Simulation summary

Rb₂LiAuH₆ in I4/mmm, uniaxial strain ∥ [100]: -0.5% | RS-DDH | calculated minimum vertical band gap 4.705 eV
V₅Te₄ in I4/m, 3 GPa | r2SCAN (remark: doubtful) | magnetization M 0.9 Bohr magnetons per atom
PbTiAs2O8 in C2/m | DD-PBE0 | strong optical absorption onset E_onset at 10 μm⁻¹ 5.063 eV | reflectance at 589 nm 10.35 % | n at 589 nm 1.948 | 589 nm extinction coefficient 0.000 | n at 193 nm 2.150 | 193 nm extinction coefficient 0.760
TaNbZn₄Tl₂ in P4/mmm, -0.5% isotropic strain within the (110) plane | WC | calculated bandgap 0.0 eV
Re₅S₂Se₄Te₄ in P3m1 | BEEF-vdW | calculated bandgap 0.0 eV
BaCdPCl in R3m | TM | average electron effective mass 0.18 mₑ
MnIrO₄ in P2/m, +2% isotropic strain within the (100) plane | r2SCAN+rVV10 (remark: doubtful) | V/N 11 Å^3/atom
Y₃Zn₂Ga in P3̄m1, +2.4% biaxial strain parallel to (0001), zero out-of-plane strain | HSE06 | calculated bandgap 0.0 eV
C₂H₉N₁₁O₈ in C2/c, 0.5 GPa | r2SCAN+D3(BJ) (remark: doubtful: two programs disagree under rVV10) | unit-cell edge length c 12.48 Å; vs measured: C2H9N11O8 (C2/c): a = 11.682, b = 8.145, c = 13.002 Å (single crystal, 85 K, single-crystal X-ray diffraction, on the paper's own axes)
Pb₂UP₂O₁₀ in C2/m | r2SCAN | calculated bandgap 2.6 eV
YCoZn₄ in F4̄3m | r2SCAN+rVV10 | calculated minimum vertical band gap 0.749 eV
V₂W₂Mo₃ in C2/m | r2SCAN | ΔEf -0.1 eV atom⁻¹
HfPd₂O₆ in P3̄1m | RPA@r2SCAN | ΔEf -1.4 eV atom⁻¹
C₆H₁₃ClN₂ in Cmc2₁, 1 GPa | HSE06+D3(BJ) | average electron effective mass 1.25 mₑ
Ag₃BiSe₄ in I4̄2m | PBEsol | average DOS within approximately ±0.2 eV of the Fermi level 0.570 states/eV per atom
Sr₃Tl in P4/mmm, lattice parameters set to Sr₃Al values | HSE12s | bulk elastic modulus 20 GPa
Ba₂PrRuO₆ in P4/mmm, uniaxial strain ∥ [100]: +4.5% | PBEsol+SOC (remark: doubtful: the run may have ended in a false, metastable or unconverged electronic or spin state) | average DOS within approximately ±0.2 eV of the Fermi level 0.872 states/eV per atom | largest on-site spin moment 0.966 Bohr magnetons | largest single-atom μ_orb (magnitude) 0.021 Bohr magnetons; vs measured: unstrained Ba2PrRuO6 (P21/c): ordered moment 2.2 μB (powder, for Pr, 7 K, neutron diffraction)
KNbS₂ in P6̄m2 | HSE06 | ΔEf -1.3 eV atom⁻¹
Fe₅Ir₄ in I4/mmm | HSE06 (remark: not the ground state) | magnetization M 1.8 Bohr magnetons per atom
Sc₂SbSe in Pmmn | HSE06 | average DOS within approximately ±0.2 eV of the Fermi level 0.370 states/eV per atom
Ni₅GeSi in P4/mmm | WC | average DOS within approximately ±0.2 eV of the Fermi level 0.256 states/eV per atom
BaMgO2 in P4/mmm | HISS | bulk elastic modulus 101 GPa
Fr3RbCu4 in Pmmm, +1% biaxial strain in the (001) plane | vdW-DF2 | V/N 46 Å^3/atom
CsClF₆ in R3̄m | SevenNet-0 (machine-learned potential) | ΔEf -1.2 eV atom⁻¹
Sc₃VO₆ in R3 | PBEsol | V/N 11 Å^3/atom
NiCdF6 in R-3, +1% uniaxial strain along [0001] | PBEsol | calculated bandgap 1.3 eV
TiAsO₄F in C2/m | r2SCAN | V/N 14 Å^3/atom
PtSbSe in Pmn2₁ | LDA | ΔEf -0.3 eV atom⁻¹
Y₂WMoSi₂C in Cm, uniaxial strain ∥ [001]: +2% | PBEsol | average DOS within approximately ±0.2 eV of the Fermi level 0.267 states/eV per atom | elastic strain energy 3.286 meV atom⁻¹ | σ_uniaxial (tensile > 0) 3.081 GPa
SrCuPb in P6₃/mmc, lattice parameters set to SrCuGe values | HSE06 | average DOS within approximately ±0.2 eV of the Fermi level 0.339 states/eV per atom
ordered In₀.₅Sc₀.₅N in P3̄m1 | PET-OMat-S (machine-learned potential) | wavenumber of the lowest-lying optical phonon at the Brillouin zone centre (negative if imaginary) 108.1 cm^-1
MnFeCo6 in Cmmm | LDA (remark: doubtful) | spin polarisation of the electronic states near the Fermi level -9.17 %